UCoSn [P-62m, #189], (11-21) surface plane / DFT (r2SCAN) (remark: on the UCo side of (11−21), N next to U, H to Co and U) / activation barrier E<sub>a</sub> for NH<sub>3</sub>(ads) dissociation calculated with the r2SCAN functional: 0.69 eV / DFT-r2SCAN energy of side-by-side NH<sub>3</sub> dissociation products: -1.48 eV / NH<sub>3</sub> dissociation TS energy (r2SCAN): -0.181 eV
BiGeTe<sub>3</sub> [P-31m, #162] / G0W0@r2SCAN / computed G₀W₀ quasiparticle band gap: 0.84 eV
Ag<sub>2</sub>CdSnSe<sub>3</sub>S [Cm, #8], (0 0 1) surface plane / r2SCAN+rVV10 (remark: may be polar) / surface energy σ: 0.88 J/m²
RbCuPdSe<sub>5</sub> [P2<sub>1</sub>/m, #11] / DFT (r2SCAN) / bulk modulus: 26 GPa
Cu<sub>3</sub>As [Pmmn, #59] / DFT (r2SCAN) / density ρ: 8.60 g cm⁻³ / energy above the convex hull of competing phases: 61 meV atom⁻¹ / cohesive energy per atom: 3.58 eV per atom / electronic DOS g(E<sub>F</sub>): 0.19 per eV per atom; vs lab value: Cu3As (hexagonal): density 8 g/cm³
Zr<sub>3</sub>TiZn<sub>4</sub> [P4/mmm, #123] / DFT (r2SCAN) / computed E<sub>g</sub>: 0.00 eV
LaIrCu [Imma, #74] / DFT (r2SCAN) / √⟨v_F²⟩: 4.15 10⁵ m/s / a-axis plasma frequency: 3.46 eV / Drude plasma frequency for E ∥ b: 3.05 eV / ω<sub>p</sub>,c: 3.23 eV
AlB2-type MgB2 [P6/mmm], (10-11) surface / the study of adsorption in BEEF-vdW (on RPBE's structures) / BEEF-vdW error estimate for E<sub>ads</sub>(H): 0.08 eV
Ta<sub>2</sub>Be [I4/mcm, #140] / r2SCAN+rVV10 / rigidity modulus: 132 GPa / elastic modulus (E): 324 GPa
Li<sub>2</sub>Pt<sub>5</sub>Si<sub>3</sub> [Cmc2<sub>1</sub>, #36] / DFT (r2SCAN) / rigidity modulus: 37 GPa / elastic modulus (E): 104 GPa
Sc<sub>2</sub>Ni<sub>3</sub>Ge<sub>4</sub> [Cmce, #64], (1 0 1) surface plane / RPBE / DFT-RPBE adsorption energy E<sub>ads</sub> of C: 2.59 eV
Ti<sub>3</sub>SiC [Pm-3m, #221] / DFT (r2SCAN) / bulk modulus: 171 GPa
Zn<sub>2</sub>TeO<sub>5</sub> [C2/c, #15] / r2SCAN+rVV10 / m<sub>e</sub>*: 0.28 m₀
Rb2Zn5As4 [Cmcm], neutral Zn vacancy, Zn-rich / DFT (r2SCAN) / formation enthalpy: 1.34 eV
Cs2FeO4 [Pnma] / DFT (r2SCAN) (remark: the magnetic order is undecided) / maximum on-site magnetic moment: 1.28 μB / J<sub>s</sub>: 0.00 T / FM stabilisation energy against the most favourable competing order: -1 meV per magnetic atom
LiMg<sub>5</sub>Ga<sub>3</sub> [P6<sub>3</sub>/mcm, #193] / DFT (r2SCAN) / formation energy from the elements: -0.15 eV per atom
Hf<sub>3</sub>Zr<sub>2</sub>Ge<sub>3</sub> [Cmcm, #63] / DFT (r2SCAN) / computed E<sub>g</sub>: 0.00 eV
HfSe<sub>3</sub> [P2<sub>1</sub>/m, #11], (0 0 1) surface plane / r2SCAN+D4 / surface energy σ: 0.13 J/m²
shandite-type Ni3Sn2S2 [R-3m] / r2SCANh / mean atomic volume: 16.1 A^3/atom; vs lab value: volume 16.19 Å³/atom (diffraction)
Sc2Ge2O7 [P21/c], (011) surface / DFT (r2SCAN) / surface energy σ: 1.00 J/m²
Gd<sub>6</sub>WO<sub>12</sub> [R-3, #148] / a learned potential, on slabs that it relaxed and DFT didn't / average surface energy of the equilibrium crystal shape from slabs relaxed with a machine-learned potential rather than DFT: 1.07 J/m² / fractional contribution of the dominant facet family to the Wulff surface area, using MLFF-relaxed rather than DFT-relaxed slabs: 64 % / flatness of the equilibrium crystal shape from slabs relaxed with a machine-learning potential rather than DFT: 1.11 / Wulff shape elongation (MLIP-relaxed slabs, no DFT relaxation): 1 / equilibrium morphology sphericity (slabs optimised by ML potential, not by DFT): 0.862
Y<sub>16</sub>PdAl<sub>15</sub>O<sub>48</sub> [P-1, #2] / r2SCAN0 (remark: the magnetic order is undecided) / magnetization M: 0.01 μB/atom
C<sub>6</sub>O<sub>2</sub>F<sub>4</sub> [P2<sub>1</sub>/c, #14] / hybrid DFT (HSE06) / computed E<sub>g</sub>: 2.73 eV
ErMn<sub>2</sub>Ge<sub>2</sub> [I4/mmm, #139] / r2SCAN+rVV10 (remark: 4f moments left out) / magnetization M: 0.00 μB/atom